DFT results

crystal  symmetry  system  functional  remark  result  observed
FePb2TaO6  Fm-3m, No. 225  -  DFT-PBE  doubtful: it includes the strain energy of another functional's geometry  E_f -1.8 eV per atom  -
Pt2Te2SeS  Pm  -  DFT-r2SCAN  -  DOS near EF (about ±0.2 eV) 0.223 states/eV per atom  -
4H-SiC  P63mc  -1% biaxial strain in the (11-20) plane  DFT-PBE  -  V/N 10 Å³/atom  unstrained SiC (R3m): volume = 10.33 Å³/atom (diffraction)
IrAl2  I4/mmm, No. 139  -  DFT (LDA)  -  DOS near EF (about ±0.2 eV) 0.326 states/eV per atom; ⟨vF⟩ 5.508 10⁵ m/s  -
NiSi2  Fm-3m  -  LAK  -  V/N 13 Å³/atom  volume = 13.17 Å³/atom (diffraction)
Sr3SSe2  P-6m2, No. 187  -  DFT-PBE  -  E_f -2.0 eV per atom  -
Hf6TaC4N3  R3m, No. 160  -  PET-OMat-S (machine-learned potential)  -  Hill shear modulus 163.2 GPa; modulus of elasticity (Hill average) 402.0 GPa; C11 460.1 GPa; C12 140.9 GPa; C13 150.3 GPa; C33 445.4 GPa  -
Pd  -  -  revPBE  -  DOS near EF (about ±0.2 eV) 2.226 states/eV per atom; ⟨vF⟩ 2.783 10⁵ m/s; intraband plasma frequency ωp (isotropic average) 7.036 eV; orientation-averaged ρλ product 4.339 10⁻¹⁶ Ω m²  plasma energy = 5.5 eV